According to r2SCAN, MnSnBi (Fmmm) (-2.25% equibiaxial strain in (010)) has a magnetic moment of 1.11 μ_B/atom. At the PBEsol level, MoFeNi<sub>2</sub> (Pmmm) (+1% equibiaxial strain in (001)) shows an atomic volume of 11.9 Å^3/atom. According to PBEsol, YInSiMoS8 (I-4m2) has an atomic volume of 23.6 Å^3/atom. At the rSCAN level, FeNiZnSn (P4mm) shows a density of states within about 0.2 eV of the Fermi energy of 0.528 states/eV per atom, an average Fermi velocity of 3.572 10⁵ m/s, a spin polarisation near the Fermi level of -42.71 % and a highest spin magnetic moment among all atomic sites of 2.843 μB. At the MACE-MPA-0 (machine-learned potential) level, Ir<sub>3</sub>NiSi<sub>8</sub> (Pmmm) shows a bulk modulus B<sub>0</sub> of 178 GPa. According to GW (G0W0 from PBE), RbAu3Se2 (P-3m1) (-0.75% uniaxial strain along [0001]) has a calculated smallest valence-to-conduction band gap at the same k-point of 2.685 eV. According to rev-vdW-DF2, AlB<sub>3</sub>N<sub>3</sub>P (Imm2) (under an applied pressure of 1.5 GPa) has an atomic volume of 11.0 Å^3/atom. According to PET-MAD-S 1.6 (machine-learned potential), Ta<sub>2</sub>O<sub>5</sub> (Pmm2) (uniaxial [010] strain of -1.5%) has an E<sub>strain</sub> of 2.135 meV atom⁻¹ and an applied uniaxial stress (σ > 0 for tension) of -3.809 GPa. At the r2SCAN level, ordered W<sub>0.5</sub>Mo<sub>0.5</sub>O<sub>3</sub> (P2<sub>1</sub>) (-3% (001) biaxial strain, out-of-plane dimension fixed) (remark: doubtful) shows a conduction-band effective mass of 0.60 mₑ. According to PBE, NbTaC (P3m1) has a min. optical phonon freq. at Γ (imag. as negative) of 144.1 cm^-1. According to PET-MAD-S 1.6 (machine-learned potential), ordered AlSb<sub>0.75</sub>As<sub>0.25</sub> (P-43m) has a ΔH<sub>f</sub> of -0.33 eV/atom. At the r2SCAN+rVV10 level, ordered Sn<sub>0.5</sub>Ge<sub>0.5</sub> (P6<sub>3</sub>/mmc) (remark: doubtful) shows a Fermi-level density of states of 0.441 states/eV per atom and an average Fermi velocity of 10.78 10⁵ m/s. According to PET-MAD-S 1.6 (machine-learned potential), Cd<sub>3</sub>Se<sub>3</sub>O<sub>10</sub> (P2<sub>1</sub>) (-3% equibiaxial strain in (010)) has an atomic volume of 13.8 Å^3/atom. In the lab, unstrained Cd3Se3O10 (P21) shows a volume of 14.24 Å³/atom (293 K, diffraction). At the r2SCAN level, Zn5Se4Te (I-4m2) shows a lattice constant a of 4.078 angstrom, a cell length c of 28.67 angstrom, a D<sub>calc</sub> of 5.366 g/cm³ and an average nearest-neighbor distance of 2.480 angstrom. According to PBE+D3(BJ), HfSeS (P-3m1) (-3% biaxial strain in the (0001) plane) has an atomic volume of 21.8 Å^3/atom. At the LDA level, Ba<sub>2</sub>FeNbO<sub>6</sub> (P4/mmm) (under an applied pressure of 7.5 GPa) shows a density of states within about 0.2 eV of the Fermi energy of 0.272 states/eV per atom, a spin polarisation near the Fermi level of -39.51 % and a highest spin magnetic moment among all atomic sites of 2.986 μB. At the HSE06@PBE level, ZnSO4 (F-43m) (at 1.5 GPa) shows a calculated smallest valence-to-conduction band gap at the same k-point of 6.400 eV. At the PBE+U level, AgCu<sub>2</sub>VO<sub>4</sub> (C2/c) shows a magnetic moment of 0.00 μ_B/atom. At the GFN1-xTB (tight binding) level, Ag shows a G<sub>VRH</sub> of 23.81 GPa, a VRH Young's modulus of 66.72 GPa, a stiffness matrix element C11 of 132.3 GPa, a stiffness matrix element C12 of 102.3 GPa, a stiffness matrix element C44 of 32.46 GPa and a ν<sub>VRH</sub> of 0.401. Measurements on it find a shear modulus of 27 GPa (isotropic), a Young's modulus of 79 GPa (fcc), a C11 of 122 GPa (fcc), a C12 of 93 GPa (cubic, single crystal, 298 K, adiabatic), a C44 of 46.1 GPa and a Poisson's ratio of 0.37 (fcc, annealed). According to PBEsol, ordered Sn<sub>0.5</sub>Ge<sub>0.5</sub>O<sub>2</sub> (Cmmm) (+0.75% shear deformation between [010] and [001]) (remark: without LO-TO splitting) has a highest optical phonon frequency at Γ of 731 cm^-1. According to PBE, VReS4 (P-6m2) (+3% biaxial strain in the (0001) plane) has a density of states within about 0.2 eV of the Fermi energy of 0.904 states/eV per atom. According to PBEsol, ScLuO3 (P3m1) (+1.6% biaxial strain in the (0001) plane) has a perpendicular strain ε<sub>⊥</sub> along the (0001) normal of -1.834 %. According to SevenNet-l3i5 (machine-learned potential), half-Heusler TaFeSb has a longitudinal wave speed c<sub>L</sub> in a polycrystal of 4.776 km s⁻¹, a S-wave velocity of the polycrystalline material of 2.284 km s⁻¹ and a Debye temperature from elastic wave velocities of 293.9 K. According to LDA, SnCuO<sub>2</sub> (P4mm) has a density of states within about 0.2 eV of the Fermi energy of 0.448 states/eV per atom and an average Fermi velocity of 3.262 10⁵ m/s. At the LDA level, AlSb shows a one-third of the trace of the high-frequency dielectric tensor of 11.87. Experimentally, AlSb (F-43m) has an electronic permittivity of 10.3 (286 K). At the PBEsol level, rock-salt CsBr shows an atomic volume of 46.7 Å^3/atom. At the PBE level, ordered Ge<sub>0.375</sub>Si<sub>0.625</sub> (Cm) (+3% axial strain along [100] at fixed cross-section) shows a hole effective mass (harmonic mean over directions) of 0.160 mₑ. At the PBE+D3(BJ) level, ordered Cd<sub>0.625</sub>Zn<sub>0.375</sub>Te (Cm) shows a hole effective mass (harmonic mean over directions) of 0.162 mₑ. At the PBE level, ordered Mg<sub>0.5</sub>Zn<sub>0.5</sub>O (P3m1) (under an applied pressure of 5 GPa) (remark: without LO-TO splitting) shows a highest optical phonon frequency at Γ of 547 cm^-1. At the r2SCAN level, ZrTi<sub>2</sub>VSi<sub>4</sub> (Pmm2) (under an applied pressure of 16 GPa) shows a density of states within about 0.2 eV of the Fermi energy of 0.554 states/eV per atom. According to PBE, Pb<sub>2</sub>Zr<sub>2</sub>SSe<sub>5</sub> (Amm2) has a calculated band gap of 0.22 eV. At the SevenNet-0 (machine-learned potential) level, MoV<sub>3</sub>O<sub>8</sub> (Cm) shows an atomic volume of 12.6 Å^3/atom.